Computed values

1. Li2FeNiO4 [I-4m2]: PET-OMat-S (machine-learned potential) elastic stiffness constant C44 87.11 GPa, ν (Hill average) 0.247, polycrystalline P-wave velocity 6.885 km/s, transverse sound velocity vt of the polycrystalline aggregate 3.989 km/s, Debye temperature derived from elastic moduli 635.6 K
2. ilmenite-type LiNbO3 [R-3]: MACE-MPA-0 (machine-learned potential) elastic stiffness constant C44 15.18 GPa
3. MgHgZnTe3 [P3m1]: PET-OMat-S (machine-learned potential) elastic stiffness constant C44 12.95 GPa, ν (Hill average) 0.325, polycrystalline P-wave velocity 3.171 km/s, transverse sound velocity vt of the polycrystalline aggregate 1.616 km/s, Debye temperature derived from elastic moduli 167.1 K
4. WSiC2 [P63mc]: SevenNet-l3i5 (machine-learned potential) elastic stiffness constant C44 51.92 GPa
5. CoPd2Ni2 [I4mm]: PET-OMat-S (machine-learned potential) elastic stiffness constant C44 102.4 GPa
6. In2GaSb3 [P3m1]: PET-OMAD-S (machine-learned potential) elastic stiffness constant C44 19.74 GPa
7. InAlPAs [P3m1]: PET-OMat-S+D3(BJ) (machine-learned potential) elastic stiffness constant C44 27.06 GPa, ν (Hill average) 0.296, polycrystalline P-wave velocity 5.073 km/s, transverse sound velocity vt of the polycrystalline aggregate 2.733 km/s, Debye temperature derived from elastic moduli 314.5 K
8. Mg2CdZnO4 [P3m1]: SevenNet-l3i5 (machine-learned potential) elastic stiffness constant C44 32.34 GPa
9. TiAlGa2O6 [R3]: MACE-MPA-0 (machine-learned potential) elastic stiffness constant C44 71.29 GPa, highest Γ-point phonon frequency of the simulation cell 612.7 1/cm, ΔE_mix vs. R3 AlGa3O6 and R3 Ti3AlO6 20.93 meV per atom, ν (Hill average) 0.311, polycrystalline P-wave velocity 7.490 km/s, transverse sound velocity vt of the polycrystalline aggregate 3.925 km/s
10. CdZn5O6 [P3m1]: DFT-LDA elastic stiffness constant C44 27.37 GPa, ν (Hill average) 0.391, polycrystalline P-wave velocity 5.635 km/s, transverse sound velocity vt of the polycrystalline aggregate 2.381 km/s, Debye temperature derived from elastic moduli 350.8 K
11. Co2PtPdSi2 [P-4m2]: SevenNet-l3i5 (machine-learned potential) elastic stiffness constant C44 44.66 GPa, ν (Hill average) 0.361
12. Mo4S2Se5Te [P3m1]: PET-OMat-S+D3(BJ) (machine-learned potential) elastic stiffness constant C44 17.46 GPa, ν (Hill average) 0.249
13. Y2ScAlO6 [R3]: MACE-MPA-0 (machine-learned potential) elastic stiffness constant C44 79.75 GPa, ν (Hill average) 0.262, polycrystalline P-wave velocity 7.089 km/s, transverse sound velocity vt of the polycrystalline aggregate 4.027 km/s, Debye temperature derived from elastic moduli 583.1 K
14. BaHfCCl [R3m]: PET-OMat-S (machine-learned potential) elastic stiffness constant C44 26.03 GPa, ν (Hill average) 0.254, polycrystalline P-wave velocity 4.089 km/s, transverse sound velocity vt of the polycrystalline aggregate 2.348 km/s, Debye temperature derived from elastic moduli 281.2 K
15. chalcopyrite AgInTe2: SevenNet-l3i5 (machine-learned potential) elastic stiffness constant C44 16.61 GPa, ν (Hill average) 0.348, polycrystalline P-wave velocity 3.003 km/s, transverse sound velocity vt of the polycrystalline aggregate 1.451 km/s, Debye temperature derived from elastic moduli 148.3 K; vs measured: longitudinal speed of sound 3.125 km/s (polycrystal, 295 K, ultrasonic pulse-echo), transverse speed of sound 1.516 km/s (diamond-like, ceramic, ultrasonic resonance interference), Debye temperature 155.9 K (extrapolated to 0 K)
16. TaNSe [P4/nmm]: PET-OMat-S (machine-learned potential) elastic stiffness constant C44 62.74 GPa, ν (Hill average) 0.317, polycrystalline P-wave velocity 4.931 km/s, transverse sound velocity vt of the polycrystalline aggregate 2.551 km/s, Debye temperature derived from elastic moduli 351.4 K